Computed values

| crystal | space group | case | method | remark | result | experiment |
|---|---|---|---|---|---|---|
| GeS2 (germanium(IV) sulfide) | No. 137 | - | rev-vdW-DF2 | - | onset energy of strong light absorption (abs. coeff. 10/μm) 3.034 eV; R at 589 nm 24.94 %; refractive index at a wavelength of 589 nm 2.980; extinction coefficient k at 589 nm 0.202; refractive index at a wavelength of 193 nm 1.952; extinction coefficient k at 193 nm 1.969 | GeS2 (amorphous): refractive index 2.1635 (at 532 nm) |
| Sc2C (discandium carbide) | No. 164 | - | HSEsol | - | near-Fermi-level density of states (DOS, window half-width ≈ 0.4 eV) 0.554 states/eV per atom | - |
| LiIr2Si | No. 225 | - | LDA (VWN) | - | near-Fermi-level density of states (DOS, window half-width ≈ 0.4 eV) 0.316 states/eV per atom | - |
| Cu10InPb | Pmmm | - | MACE-MPA-0 (machine-learned potential) | - | E_f 0.10 eV atom⁻¹ | - |
| SnGeSi2C2 | No. 119 | m/n superlattice, m = 1, n = 1 | r2SCAN meta-GGA | - | V/N 16.0 Å³ per atom | - |
| Ag2ScAlO4 | No. 13 | m/n superlattice, m = 2, n = 2 | HISS | - | directional harmonic mean hole mass ⟨1/mh*⟩⁻¹ 1.413 m_0 | - |
| Co4Ni4N | No. 139 | m/n superlattice, m = 1, n = 1 | HSE06 hybrid DFT | - | calculated band gap Eg 0.00 eV | - |
| Ti2W4MnCo | No. 11 | m/n superlattice, m = 2, n = 2 | DFT (PBEsol) | - | V/N 14.3 Å³ per atom | - |
| β-CoGa | - | - | DFT (PBEsol) | - | lattice constant a 2.840 angstrom; density 9.328 g cm⁻³; average nearest-neighbor distance ⟨dNN⟩ 2.459 angstrom; mean bond length at the Co site for 8-fold coordination 2.459 angstrom | a = 2.878 Å (diffraction) |
| Pt2B | P63/mmc | - | vdW-DF3-opt1 | - | V/N 12.7 Å³ per atom | - |
| YTaS4 | P2/m | - | rVV10 | - | E_f -1.49 eV atom⁻¹ | - |
| Ta2Pd5Ir5 | No. 10 | m/n superlattice, m = 1, n = 1 | PET-OMAD-S (machine-learned potential) | - | bulk modulus 264 GPa | - |
| MgHf2C | No. 166 | - | HSE06 hybrid DFT | - | E_f -0.56 eV atom⁻¹ | - |
| ZnCd5Se2Te4 | No. 156 | - | Stillinger-Weber (force field) | - | isotropic shear modulus μ (Hill approximation) 23.50 GPa; Young's modulus (Voigt–Reuss–Hill average) 60.69 GPa; C11 81.24 GPa; C12 33.70 GPa; C13 30.28 GPa; C33 85.01 GPa | - |
| Zr8Cu2AsP | P422 | 1 + 1 superlattice | DFT-LDA | doubtful: it includes the strain energy of another functional's geometry | E_f -0.55 eV atom⁻¹ | - |
| BaSrSb4 | P-1 | 2 + 2 superlattice | r2SCAN meta-GGA | - | density 5.710 g cm⁻³; average nearest-neighbor distance ⟨dNN⟩ 3.104 angstrom; lattice constant a 5.092 angstrom; unit-cell parameter b 8.707 angstrom; length of lattice vector c 9.508 angstrom; mean bond length at the Sr site for 10-fold coordination 3.610 angstrom | - |